Computed values

Calculations on Na2InBiI6 (R3) (+1% equibiaxial strain in (0001)) with DFT (r2SCAN) yield an atomic volume of 42.2 Å3/atom.

As measured, Nb (Im-3m) has a volume of 17.98 Å³/atom (diffraction). Calculations on hexagonal close-packed niobium with DFT (PBEsol) yield an atomic volume of 18.0 Å3/atom.

Calculations on C4Si (R3m) with PET-MAD-S 1.6+D3(BJ) (machine-learned potential) yield an atomic volume of 7.4 Å3/atom.

Calculations on CsZnP (P-6m2) (uniaxial strain ∥ [1-100]: -0.8%) with DFT (r2SCAN) yield an atomic volume of 28.1 Å3/atom.

Calculations on Co3Ni (R-3m) (+1.5% equibiaxial strain in (0001)) with AM05 yield an atomic volume of 10.6 Å3/atom.

With PET-MAD-S 1.6 (machine-learned potential), we obtain for Rb2TeCl4Br2 (I4/mmm) an atomic volume of 32.2 Å3/atom.

With EAM (force field), we obtain for TiCo6Pt5 (Cmmm) an atomic volume of 13.0 Å3/atom.

As measured, unstrained C6H6N4O2 (P-1) has a volume of 9.31 Å³/atom (153 K, diffraction). With r2SCAN+D3(BJ), we obtain for C6H6N4O2 (P-1) (-3% equibiaxial strain in (001)) an atomic volume of 8.8 Å3/atom.

With DFT (r2SCAN), we obtain for Mg2Co2CuO5 (Amm2) an atomic volume of 10.2 Å3/atom.

With DFT (r2SCAN), we obtain for HgCd4S2Te3 (R3m) an atomic volume of 31.2 Å3/atom.

With DFT (r2SCAN), we obtain for Ag4In4Se5S3 (P1) (-2% biaxial strain in the (001) plane) an atomic volume of 26.3 Å3/atom.

Calculations on K4AuI2Cl (P-1) with DFT (r2SCAN) yield an atomic volume of 39.6 Å3/atom.

With DFT (r2SCAN), we obtain for Mo5Cr (C2/m) an atomic volume of 15.0 Å3/atom.

With DFT (r2SCAN), we obtain for Nb5Ag2 (I4/mmm) an atomic volume of 17.8 Å3/atom.

With DFT (r2SCAN), we obtain for PtPd2Cu9 (P4/mmm) (-3% uniaxial strain along [100]) an atomic volume of 12.4 Å3/atom.

With DFT (r2SCAN), we obtain for BaMg2AgSi (I4mm) an atomic volume of 25.1 Å3/atom.

Calculations on MgCrSi4O10 (P4/ncc) with DFT (PBEsol) yield an atomic volume of 12.0 Å3/atom.

With hybrid DFT (HSE06), we obtain for TaRuNi4 (F-43m) (remark: doubtful) an atomic volume of 12.1 Å3/atom.

In the lab, ScP (Fm-3m) shows a volume of 18.74 Å³/atom (diffraction). Calculations on NaCl-type scandium phosphide with DFT-LDA yield an atomic volume of 17.6 Å3/atom.

With rev-vdW-DF2, we obtain for NiPS3 (C2/m) an atomic volume of 18.1 Å3/atom.

Calculations on Nb2Ta5 (I4/mmm) with DFT (r2SCAN) yield an atomic volume of 18.1 Å3/atom.

In experiments on unstrained C16H11ClO (P1), the volume is 10.22 Å³/atom (100 K, diffraction). With r2SCAN+rVV10, we obtain for C16H11ClO (P1) (uniaxial strain ∥ [010]: +1.5%) an atomic volume of 9.8 Å3/atom.

When GeCl4 (P21/c) is measured, the volume is 29.76 Å³/atom (193 K, diffraction). Calculations on germanium tetrachloride (GeCl4) (C2/c) with rev-vdW-DF2 yield an atomic volume of 28.9 Å3/atom.

With PET-OMAD-S (machine-learned potential), we obtain for LiBa2AuAs2 (P-6m2) an atomic volume of 26.5 Å3/atom.